[PET-OMat-S (machine-learned potential)] Ga2AlInAsSb3 (Cm): compression modulus = 46 GPa
[PET-OMat-S (machine-learned potential)] Sc4AlInN6 (C2): compression modulus = 194 GPa
[DFT (PBEsol)] NbW3 (Cmmm): compression modulus = 285 GPa
[DFT (PBEsol)] K2Na2PCl (Pmn21): compression modulus = 16 GPa
[PET-OMat-S (machine-learned potential)] Pt2NiCd (C2/m): compression modulus = 173 GPa
[PET-MAD-S 1.6 (machine-learned potential)] In4P3N (P-43m): compression modulus = 78 GPa
[MACE-MPA-0+D3(BJ) (machine-learned potential)] In3NPAs (Cm): compression modulus = 76 GPa
[MACE-MPA-0 (machine-learned potential)] MgCdZn4O6 (P3): compression modulus = 115 GPa
[vdW-DF-cx] Mg2AgAu (P4/mmm): compression modulus = 84 GPa
[DFT (r2SCAN)] Sn3PbSe3S (P4/mmm): compression modulus = 55 GPa
[rigid-ion Morse (force field)] anatase-type SnO2 (I41/amd): compression modulus = 168 GPa; vs experiment: SnO2 (P42/mnm): bulk modulus = 205 GPa
[PET-OMat-S+D3(BJ) (machine-learned potential)] Sb2SeSI2 (Pmc21): compression modulus = 22 GPa
[PET-MAD-S 1.6 (machine-learned potential)] PtPdSi2 (Pmn21): compression modulus = 162 GPa
[MACE-MPA-0 (machine-learned potential)] Bi2Sb2SeSTe4 (Cm): compression modulus = 15 GPa
[SevenNet-l3i5 (machine-learned potential)] KRb3Ta4O12 (Cm): compression modulus = 63 GPa
[PW91] L12 AgAu3 (Pm-3m): compression modulus = 118 GPa
[MACE-MPA-0 (machine-learned potential)] Mn2FeCo5 (I4/mmm): compression modulus = 174 GPa
[DFT (PBEsol)] Sc5GaN6 (P-62m): compression modulus = 173 GPa
[rigid-ion Morse (force field)] MgZnSiO4 (Imma): compression modulus = 189 GPa
[DFT (PBE)] rock-salt ZnO (Fm-3m): compression modulus = 166 GPa; vs experiment: bulk modulus = 202.5 GPa (powder, 300 K, high-pressure X-ray diffraction)
[GFN1-xTB (tight binding)] Si2GeC (P-4m2): compression modulus = 125 GPa
[MACE-MPA-0 (machine-learned potential)] Cs2Y2Hg2SeS5 (Amm2): compression modulus = 26 GPa
[MACE-MPA-0 (machine-learned potential)] SnSiGe2O8 (C2): compression modulus = 16 GPa
[DFT (PBEsol)] In2GaAlSb2As2 (Pmm2): compression modulus = 54 GPa